DFT results

tetragonal TiPd2Cu (space group I4/mmm), same cell size and shape as HfPd2Cu / r2SCAN+SOC / D(E) averaged from about 0.2 eV below to about 0.2 eV above E_F 0.503 states/eV per atom / ⟨v_F⟩ 3.960 10⁵ m/s
B1 AlN, (001) in-plane biaxial strain of +0.5% / r2SCAN meta-GGA / volume per atom 8.3 Å^3/atom [experiment: unstrained AlN (P63mc): volume = 10.43 Å³/atom (diffraction)]
cubic Ba2P (space group Fm-3m) / DFT (PBEsol) (remark: without LO-TO splitting) / top zone-centre optical mode 189 1/cm
AgCu4Al3 (space group P3m1) / r2SCAN meta-GGA / basal-plane resistivity due to electron-phonon scattering at room temperature 13.52 μΩ·cm / phonon-induced electrical resistivity in the c direction at room temperature 8.769 μΩ·cm / e-ph coupling constant 0.332 / average distance an electron travels between collisions at room temperature 14.01 nm
trigonal Ga4In2PSb5 (space group P3m1) / MACE-MPA-0 (machine-learned potential) (remark: without LO-TO splitting) / top zone-centre optical mode 328 1/cm
triclinic KCaI2Br (space group P1), +3% biaxial (001) strain at constant perpendicular cell length / DFT (PBEsol) / E(ε) − E(0) 7.701 meV atom⁻¹ / average of the two in-plane principal stresses (tension taken as positive) 0.950 GPa
tetragonal AgIn5 (space group P4/mmm) / DFT-LDA / volume per atom 23.0 Å^3/atom
Sr2PtPd3 (space group R-3m) / SCAN+rVV10 / D(E) averaged from about 0.2 eV below to about 0.2 eV above E_F 0.500 states/eV per atom
tetragonal Ca4AuCu (space group I422), (001) in-plane biaxial strain of -1% / SevenNet-0 (machine-learned potential) / E(ε) − E(0) 1.126 meV atom⁻¹ / average of the two in-plane principal stresses (tension taken as positive) -0.628 GPa
orthorhombic TaMo5 (space group Cmmm), (001) in-plane biaxial strain of +1% / HSE06 hybrid DFT / volume per atom 16.0 Å^3/atom
tetragonal RuPt (space group P4/mmm) / HSE06 hybrid DFT / calculated band gap 0.00 eV
tetragonal HfAg5 (space group P4/mmm), (001) in-plane biaxial strain of +1% / DFT (PBEsol) / volume per atom 17.4 Å^3/atom
monoclinic KNa2Sc3Se6 (space group Cm) / DFT-LDA (remark: doubtful) / electron band mass 0.73 m₀
tetragonal Co2Cu2Al (space group I4/mmm) / r2SCAN meta-GGA (remark: doubtful: it relaxed to a cell whose proportions differ from the given one's by over 8%) / D(E) averaged from about 0.2 eV below to about 0.2 eV above E_F 0.317 states/eV per atom / spin polarisation in the vicinity of the Fermi level 0.60 % / Hill-averaged shear modulus G_H 60.98 GPa / Hill-averaged Young's modulus 162.2 GPa / single-crystal elastic constant C11 241.8 GPa / single-crystal elastic constant C12 97.41 GPa
rhombohedral V6Mo (space group R-3) / MACE-MPA-0 (machine-learned potential) / E_f -0.04 eV per atom
Ti3MoIr2 (space group Cmmm), -0.5% biaxial strain in the (001) plane / HSE06 hybrid DFT / calculated band gap 0.00 eV
tetragonal CaCuTeF (space group P4/nmm) / LAK / electron band mass 0.58 m₀
orthorhombic Hf2CuAl (space group Pmmm) / r2SCAN meta-GGA / D(E) averaged from about 0.2 eV below to about 0.2 eV above E_F 0.668 states/eV per atom / ⟨v_F⟩ 4.245 10⁵ m/s / directionally averaged bare plasma frequency 4.772 eV / orientationally averaged ρλ figure of merit 11.26 10⁻¹⁶ Ω m²
cubic MoMn2Al (space group Fm-3m), (001) in-plane biaxial strain of -4.5% / HSE06 hybrid DFT (remark: doubtful) / D(E) averaged from about 0.2 eV below to about 0.2 eV above E_F 0.323 states/eV per atom / spin polarisation in the vicinity of the Fermi level -19.24 % / largest local spin magnetic moment μ_spin 3.776 μB
monoclinic SbNO (space group Cc) / optB86b-vdW / volume per atom 19.4 Å^3/atom
cubic Fe3In (space group Pm-3m) / HSE06 hybrid DFT / calculated band gap 0.00 eV
orthorhombic CsBi2F7 (space group Cmmm), at a pressure of 5 GPa / r2SCAN meta-GGA (remark: without LO-TO splitting) / top zone-centre optical mode 500 1/cm
Rb3InP2 (space group Ibam) / r2SCAN+D4+SOC / E_f -0.48 eV per atom
tetragonal ScGaCo2 (space group I4/mmm) / PBEsol+DMFT / largest screened d-shell local moment in the paramagnetic phase 0.076 μB / maximum instantaneous local moment of a d shell 1.399 μB / quasiparticle mass enhancement 1.341
monoclinic Sn2Bi2TeS4 (space group Cm) / DFT-LDA / formation energy referenced to the Cm phases of Sn2Bi2Te5 and Sn2Bi2S5 -0.754 meV atom⁻¹
cubic ScCo2Pb (space group Fm-3m) / PET-OMat-S (machine-learned potential) / Hill-averaged shear modulus G_H 68.64 GPa / Hill-averaged Young's modulus 175.4 GPa / single-crystal elastic constant C11 207.1 GPa / single-crystal elastic constant C12 93.86 GPa / single-crystal elastic constant C44 78.04 GPa / VRH Poisson's ratio 0.278
cubic Ba2TiNbO6 (space group Fm-3m), at a pressure of 4 GPa / r2SCAN+D3(BJ)-ATM / D(E) averaged from about 0.2 eV below to about 0.2 eV above E_F 0.212 states/eV per atom
trigonal CoCuIn3 (space group P3m1), (11-20) in-plane biaxial strain of +3% / DFT-LDA / D(E) averaged from about 0.2 eV below to about 0.2 eV above E_F 0.403 states/eV per atom
LaNiGe (space group I41md) / r2SCAN meta-GGA / volume per atom 21.1 Å^3/atom
tetragonal In3AuAs4 (space group I-42m) / PET-OMAD-S (machine-learned potential) / Hill-averaged shear modulus G_H 6.54 GPa / Hill-averaged Young's modulus 18.91 GPa / single-crystal elastic constant C11 60.55 GPa / single-crystal elastic constant C12 54.27 GPa / single-crystal elastic constant C13 55.06 GPa / single-crystal elastic constant C33 66.27 GPa
Ru / DFT (PBEsol) / Debye characteristic temperature from elastic data 575.1 K [experiment: Debye temperature = 555 K (compiled low-temperature limit)]
orthorhombic CdZn2S3 (space group Imm2) / DFT (PBEsol) / volume per atom 20.9 Å^3/atom